Simulation summary

r2SCAN gives V5W11 [P4/mmm] an electronic density of states near the Fermi level (within about 0.4 eV) of 0.492 states/eV per atom.

HSE06 predicts that a TiB(100) slab [Cmcm] (t_film = 4.9 Å) (remark: doubtful: it includes the strain energy of another functional's geometry) has a specific surface energy of 3.62 J/m².

r2SCAN predicts that BiGaTeO6 [P312] has an E_f of -1.49 eV per atom.

mBEEF predicts that MgTb [Pm-3m] has an electronic density of states near the Fermi level (within about 0.2 eV) of 3.570 states/eV per atom, a Fermi velocity averaged over the Fermi surface of 0.910 10⁵ m/s, a spin polarization around the Fermi energy of -74.84 % and a largest local magnetic moment (spin contribution) of 5.840 μB. As measured, MgTb (Pm-3m) has an ordered moment of 7.34 μB (for Tb, 4.2 K, neutron diffraction).

RS-DDH predicts that a Bi substitutional on Ge in Zr2TiGeO8 [P2] (substituted fraction x = 1/4) has a calculated largest energy gap near the Fermi level of 1.823 eV, a calculated ε(lowest unoccupied) − ε(highest occupied) of 1.604 eV, a net spin magnetisation per cell of 1 μB and a largest local magnetic moment (spin contribution) of 0.168 μB.

r2SCAN gives a Na substitutional on In in rock-salt InN [Fm-3m] (substituted fraction x = 1/16) an a-axis length of 4.657 Å, a doped-site bond distance d_avg, averaged over the 6 nearest neighbours of 2.447 Å and a change in cell volume per atom of 0.100 %.

r²SCAN+SOC gives a substitutional Na impurity in gray tin (Sn) (substituted fraction x = 1/32) an electronic density of states near the Fermi level (within about 0.4 eV) of 0.222 states/eV per atom.

v2-sregTM gives the (110) surface of Heusler YAu2In [Fm-3m] (4.9 Å film) (remark: doubtful) an electronic density of states near the Fermi level (within about 0.2 eV) of 0.681 states/eV per atom.

r2SCAN gives an O substitutional on N in Y5N [R-3m] (substituted fraction x = 1/4) a ΔE_sub of -2.33 eV.

HISS gives a Ba2Cu2HfS5(010) slab [C2/m] (t_film = 7.8 Å) an E_vac − E_VBM of 5.09 eV.

r2SCAN gives the (100) surface of Ni4Cu3Al [I4/mmm] (7.2 Å film) a specific surface energy of 2.18 J/m².

rVV10 gives a sheet of Bi5SbS4Te5 [Cm] (1 layer) a calculated direct band gap of 1.139 eV.

v2-sregTM predicts that an Au2Ag3(001) slab [Immm] (t_film = 14.3 Å) (remark: doubtful) has an electron work function of 4.26 eV.

SCAN predicts that As substituting for Ge in pyrite-type GeN2 [Pa-3] (1 in 8) has a calculated ε(lowest unoccupied) − ε(highest occupied) of 0.000 eV.

EAM (force field) gives Co7Ni2 [P-31m] an elastic stiffness c44 of 60.09 GPa, a VRH Poisson's ratio of 0.344, a vL (polycrystal) of 5.994 km s⁻¹, a polycrystalline shear wave velocity of 2.921 km s⁻¹ and a Debye temperature (elastic) of 432.6 K.

r2SCAN predicts that La6As2SbBi3 [C2/m] has an a-axis length of 20.00 Å, a length of lattice vector b of 4.577 Å, a unit-cell parameter c of 9.195 Å, a crystallographic density Dx of 7.028 g/cm³, an average nearest-neighbor distance ⟨dNN⟩ of 3.181 Å and an angle β between the conventional lattice vectors a and c of 103.5 deg.

LDA gives a thin (11-20)-oriented layer of AgZnGa (ca. 9 Å thick) an electron work function of 4.62 eV.

r²SCAN-L predicts that neutral antisite Ba on the Nb sublattice in Ba3Nb4O12 [Im-3m] (38 atoms per supercell, pure elements as reference) (remark: doubtful: it includes the strain energy of another functional's geometry) has an E_form of 0.42 eV.

r2SCAN predicts that PtAu5Ag4 [P4/mmm] has an a-axis length of 2.880 Å and a unit-cell parameter c of 20.65 Å.

HSE06 predicts that RbHgBiBr6 [P312] has a calculated largest energy gap near the Fermi level of 3.495 eV and a calculated ε(lowest unoccupied) − ε(highest occupied) of 3.495 eV.

PBEsol gives a RuRh3(100) slab [I4/mmm] (t_film = 3.8 Å) an electronic density of states near the Fermi level (within about 0.2 eV) of 1.922 states/eV per atom.

r²SCAN+D3(BJ) gives Cd7HgO8 [Cmmm] a V/N of 13.2 Å³ per atom.

BEEF-vdW gives Ba4SO3 [P-43m] a V/N of 30.4 Å³ per atom.

r²SCAN+SOC predicts that a neutral Cu vacancy in Pt2CuAl [Pmmm] (32-atom cell, from the pure elements) (remark: doubtful: it includes the strain energy of another functional's geometry) has an E_form of 0.95 eV.

r²SCAN+SOC predicts that a Sb substitutional on Te in Cu2ZnSiSe2Te2 [C2] (substituted fraction x = 1/12) has a calculated largest energy gap near the Fermi level of 0.561 eV and a calculated ε(lowest unoccupied) − ε(highest occupied) of 0.000 eV.

N12 gives a Sb substitutional on As (site 4 of 7) in In8PAs7 [Cm] (substituted fraction x = 1/21) (remark: doubtful: it includes the strain energy of another functional's geometry) a ΔE_sub of 0.40 eV.

optB88-vdW gives a Fe substitutional on Ti in L12 TiPt3 (substituted fraction x = 1/8) (remark: doubtful: it includes the strain energy of another functional's geometry) a ΔE_sub of 2.30 eV.

HSE06 predicts that CsRbSn4Br10 [I422] has a formation energy referenced to the I4/mcm phases of RbSn2Br5 and CsSn2Br5 of 0.718 meV per atom.

SevenNet-l3i5 (machine-learned potential) gives Ba4Mg4As3PO2 [Amm2] an E_f of -1.40 eV per atom.

rVV10 gives a neutral Cu interstitial in ScBi3Sb2Te9 [P3m1] (45-atom cell, from the pure elements) an E_form of 0.71 eV.

PET-OMAD-S (machine-learned potential) predicts that RuCuAl4 [P4/mmm] has a V/N of 16.1 Å³ per atom.

r²SCAN+rVV10 predicts that a Zr substitutional on Ga in h-GaTe (substituted fraction x = 1/16) has an a-axis length of 4.092 Å, a unit-cell parameter c of 17.01 Å, a doped-site bond distance d_avg, averaged over the 4 nearest neighbours of 2.737 Å and a change in cell volume per atom of 1.304 %.